First-principles data

Within PET-OMat-S (machine-learned potential), famatinite Cu₃SbS₄ (biaxially strained by +3% in the (100) plane) is found to have an atomic volume of 20.2 Å³ per atom. Experimentally, unstrained Cu3SbS4 (I-42m) has a volume of 19.49 Å³/atom (diffraction).